According to DFT (PBEsol), Si4GeC3 [P-43m] has a volume of 12.6 Å³/atom.

According to DFT (PBE), TaWN$_2$ [P-6m2] has a volume of 10.6 Å³/atom.

At the DFT (PBEsol) level, alpha-Sn [Fd-3m] shows a volume of 34.8 Å³/atom. When it is measured, the volume is 34.19 Å³/atom (diffraction).

According to DFT (PBEsol), Sc$_2$GeSiO$_7$ [Cm] has a volume of 11.9 Å³/atom.

At the DFT (PBE) level, Ta$_2$NbCN$_2$ [P3m1] shows a volume of 11.1 Å³/atom.

According to DFT (PBE), Cs2PbCdBr5Cl [P4/mmm] has a volume of 38.4 Å³/atom.

According to BLYP+D3(BJ), In$_3$SbAs$_2$ [Cmc2$_1$] has a volume of 31.1 Å³/atom.

At the MACE-MPA-0 (machine-learned potential) level, Ba$_4$Al$_2$TaNbO$_{12}$ [I4/mmm] shows a volume of 13.4 Å³/atom.

At the DFT (PBEsol) level, Si3HfO8 [Pmmm] shows a volume of 9.2 Å³/atom.

At the DFT (PBEsol) level, Zn4SnSiO8 [F-43m] shows a volume of 10.6 Å³/atom.

At the DFT (PBE) level, Pb3S2Se [P-3m1] shows a volume of 28.5 Å³/atom.

According to DFT (PBE), NaLiCo$_2$O$_4$ [C2/m] has a volume of 9.0 Å³/atom.

According to DFT (PBE), AlIn$_3$N$_4$ [P3m1] has a volume of 14.6 Å³/atom.

According to DFT (PBEsol), GeSiC$_2$ [R3m] has a volume of 11.6 Å³/atom.

At the PBE+D3(BJ) level, AlInGaSe$_2$S [Cm] shows a volume of 24.9 Å³/atom.

According to DFT (PBEsol), PbSiO3 [Pm-3m] has a volume of 10.2 Å³/atom. Measurements on PbSiO3 (P2/c) find a volume of 14.93 Å³/atom (diffraction).

According to DFT (PBEsol), V$_{10}$B$_4$PbSi [I422] has a volume of 11.7 Å³/atom.

At the DFT (PBE) level, Pb$_2$TeS [P4/mmm] shows a volume of 31.7 Å³/atom.

According to DFT (PBEsol), CsKAgBiI$_4$Br$_2$ [I-4m2] has a volume of 39.6 Å³/atom.

According to MACE-MPA-0 (machine-learned potential), Cd$_2$Hg$_3$Se$_2$Te$_3$ [Imm2] has a volume of 34.4 Å³/atom.

According to DFT (r2SCAN), SnGeTeSe [Cm] has a volume of 28.4 Å³/atom.

At the DFT (PBEsol) level, AlBP$_2$ [P-4m2] shows a volume of 15.7 Å³/atom.

At the DFT (PBEsol) level, Al$_2$InB$_3$N$_6$ [Cm] shows a volume of 9.8 Å³/atom.

At the DFT (PBE) level, Cu4OS [P-43m] shows a volume of 16.6 Å³/atom.

According to PET-OMat-S (machine-learned potential), MnFe2Co [Cmmm] has a volume of 11.3 Å³/atom.

At the DFT (PBEsol) level, RuCoPd$_2$Si$_8$ [R-3m] shows a volume of 14.8 Å³/atom.

According to DFT (PBE), LuSc3Os8 [P3m1] has a volume of 16.8 Å³/atom.

At the DFT (PBEsol) level, Hg$_3$ZnSe$_2$S$_2$ [Pm] shows a volume of 25.5 Å³/atom.

At the PET-OMAD-S (machine-learned potential) level, AgCu$_2$Sn [Pmn2$_1$] shows a volume of 15.3 Å³/atom.

According to DFT (PBE), IrPdSi$_2$ [Pmn2$_1$] has a volume of 14.8 Å³/atom.

According to PET-OMAD-S+D3(BJ) (machine-learned potential), Ga$_2$SeS [P-3m1] has a volume of 21.5 Å³/atom.

According to PET-MAD-S 1.6 (machine-learned potential), Ba3SrS4 [Pm-3m] has a volume of 31.8 Å³/atom.